DFT results

At the PET-MAD-S 1.6 (machine-learned potential) level, ScCdInO4 (R3m, no. 160) shows a volume of 13.7 Å³/atom.
According to GGA-PBEsol, Pd3Hg (Pm-3m) has a volume of 15.7 Å³/atom.
At the GGA-PBEsol level, Sc2GaY2N5 (I4/mmm) (+1% uniaxial strain along [100]) shows a volume of 12.4 Å³/atom.
In experiments on LaScO3 (Pnma) at ambient pressure, the volume is 13.31 Å³/atom (diffraction). At the r²SCAN level, LaScO3 (P3m1, no. 156) (under 4 GPa) shows a volume of 13.5 Å³/atom.
According to LDA, TiRuIrAl (P4mm) (at 6 GPa) has a volume of 13.2 Å³/atom.
At the GGA-PBEsol level, SrHfP2 (R-3m, no. 166) (under 1.5 GPa) shows a volume of 21.5 Å³/atom.
At the GGA-PBEsol level, Cd4S3Te (P3m1) shows a volume of 27.0 Å³/atom.
At the GGA-PBE level, In4Ga2P5As (Pm, no. 6) (+2% biaxial strain parallel to (100)) shows a volume of 25.4 Å³/atom.
According to r²SCAN, Li2AgPd (Fm-3m, no. 225) has a volume of 14.1 Å³/atom.
At the PET-OMat-S (machine-learned potential) level, W3Co3Ge2Si (P-62m) shows a volume of 13.2 Å³/atom.
According to GGA-PBE, Hf3ZrO8 (I-42m, no. 121) has a volume of 11.4 Å³/atom.
According to GGA-PBE, In2GaAlSe6 (R3) (+2% uniaxial strain along [0001]) has a volume of 24.4 Å³/atom.
In experiments on HgTe (F-43m), the volume is 34.01 Å³/atom (diffraction). According to LDA, HgTe (P3221, no. 154) has a volume of 28.5 Å³/atom.
At the r²SCAN level, W2IrPt (Pmm2) (+3% uniaxial strain along [010]) shows a volume of 15.3 Å³/atom.
At the r²SCAN level, NbTa5IrPt (Pmm2, no. 25) (-1% biaxial strain parallel to (100)) shows a volume of 16.9 Å³/atom.
In the lab, unstrained NiWO4 (P2/c) shows a volume of 10.65 Å³/atom (diffraction). According to PET-OMat-S (machine-learned potential), wolframite NiWO4 (-2% biaxial strain parallel to (100)) has a volume of 11.0 Å³/atom.
In the lab, CuZn (Pm-3m) shows a volume of 12.77 Å³/atom (diffraction). At the GGA-PBEsol level, β-brass (CuZn) shows a volume of 12.4 Å³/atom.
At the PBE+D3(BJ) level, ZrV2SSe5 (P3m1) shows a volume of 20.2 Å³/atom.
According to GGA-PBEsol, SrB6 (Pm-3m) has a volume of 10.4 Å³/atom.
At the GGA-PBE level, ZrTi3O8 (C222, no. 21) shows a volume of 12.5 Å³/atom.
According to GGA-PBE, Sc2Fe5CoB2 (P4/mbm, no. 127) has a volume of 11.4 Å³/atom.
At the r²SCAN level, NaSr2SiI (P4mm, no. 99) (uniaxially strained by +2% along [001]) shows a volume of 44.3 Å³/atom.
According to PET-OMAD-S (machine-learned potential), B3NAs2 (P3m1, no. 156) has a volume of 11.1 Å³/atom.
At the PBE+U level, Rb2MnOF4 (Cmcm, no. 63) shows a volume of 18.8 Å³/atom.